crystal, space group, experimental value, functional, calculated E_gap [eV]
LiZn₄AuSi₄F₃₀, P1, -, hybrid DFT (HSE06), 3.58
NaBiS₂ (sodium bismuth sulfide), P2/c, "NaBiS2 (alloy, Fm-3m): band gap 1.4 eV (nanostructure, optical absorption)", HSE06 with spin-orbit coupling, 0.78
BaIrSi (barium iridium silicide), P2₁3, -, DFT (r2SCAN), 0.00
CoFe4Te4, I4, -, DFT (r2SCAN), 0.00
BaCaTi₂O₆ (barium calcium titanium oxide), Pmc2₁, -, hybrid DFT (HSE06), 3.86
AlTaO₄ (aluminum tantalum oxide), I4̄m2, -, hybrid DFT (HSE06), 3.78
Cd₃Se₂S, Cc, -, G0W0 with spin-orbit coupling, 1.81
CsRbTe3, Cmc21, -, hybrid DFT (HSE06), 1.04